| Formula | Space group | Case | experiment | Functional | Remark | Result |
|---|---|---|---|---|---|---|
| YMnSi | P4/nmm | (100) surface, 7.8 Å film | - | GGA-PBEsol | - | WF 3.46 eV |
| trigonal ScInAlN$_{3}$ (11$\bar{2}$0) surface | P3m1, #156 | thickness t = 9.4 Å | - | GGA-PBEsol | - | electron affinity (EA) 3.87 eV |
| monoclinic Ag$_{10}$P$_{2}$S$_{8}$ICl$_{3}$ | Cm, #8 | - | - | WC | doubtful | hole eff. mass (directional harmonic avg.) 2.202 m_e |
| tetragonal SiS2 | I-42d | - | SiS2 (Ibam): formation enthalpy = -250 kJ/mol (298 K, thermochemical tables) | GGA-PBEsol | - | E$_{form}$ -0.66 eV/atom |
| Pb2SnSe3 | P-3m1 | (11-20) surface, 4.3 Å film | - | LDA | doubtful: it includes the strain energy of another functional's geometry | γ$_{surf}$ 0.34 J/m^2 |
| tetragonal Sc$_{8}$AlInN$_{10}$ | P4/m, #83 | - | - | GGA-PBE | doubtful | electron effective mass m* 0.36 m_e |
| rhombohedral InGa$_{4}$AlSb$_{6}$ | R3, #146 | point defect Cu$_\text{i}^{0}$, 24-atom host supercell, chemical potentials taken from the elemental phases | - | r²SCAN | doubtful | E$_{f}$ 1.56 eV |
| hexagonal CaMg$_{9}$FeCo | P$\bar{6}$m2, #187 | - | - | GGA-PBEsol | - | ρ$_{calc}$ 2.476 g/cm^3; avg. NN distance r$_{NN}$ 2.776 Å; length of lattice vector a 9.442 Å; c lattice constant 3.245 Å; average nearest-neighbor distance around Co (CN = 9) 2.700 Å; average nearest-neighbor distance around Fe (CN = 9) 2.784 Å |
| CaPd2Ge2 | I4/mmm | Sn substituting for Ge, 1 in 10 | - | r²SCAN | - | near-Fermi-level density of states (DOS, window half-width ≈ 0.4 eV) 0.463 states/eV per atom |
| tetragonal Ni$_{3}$Fe | I4/mmm, #139 | point defect v$_\text{Ni}^{0}$ (site 1 of 2), supercell size: 32 atoms, chemical potential limit: Ni-rich | - | PET-OMat-S (machine-learned potential) | - | E$_{f}$ 1.53 eV |
| orthorhombic WIr$_{3}$O$_{8}$ | Cmmm, #65 | - | - | vdW-DF-cx | - | near-Fermi-level density of states (DOS, window half-width ≈ 0.4 eV) 0.430 states/eV per atom |
| wolframite-type ScNbO$_{4}$ | - | - | - | SevenNet-0+D3(BJ) (machine-learned potential) | - | average volume per atom 11.8 Å3/atom |
| low quartz (SiO$_{2}$) | - | (0001)-oriented surface, thickness t = 5.5 Å | SiO2 (amorphous): electron affinity = 0.9 eV (298 K) | HSE06@PBE | - | electron affinity (EA) 4.21 eV |
| rutile TiO$_{2}$ (100) surface | - | thickness t = 9.2 Å | TiO2 (rutile, P42/mnm): electron affinity = 3.9 eV (approximate) | RPBE | - | electron affinity (EA) 5.12 eV |
| rock-salt SnTe (001) surface | Fm$\bar{3}$m, #225 | thickness t = 6.3 Å | bulk SnTe (rock-salt, Fm-3m): band gap = 0.3 eV (0 K, direct) | HSE | - | calculated bandgap 0.82 eV |
| orthorhombic TaNb$_{2}$C$_{3}$ | Immm, #71 | biaxially strained by +2% in the (001) plane ({110} in cubic notation) | - | LDA | - | near-Fermi-level density of states (DOS, window half-width ≈ 0.4 eV) 0.353 states/eV per atom |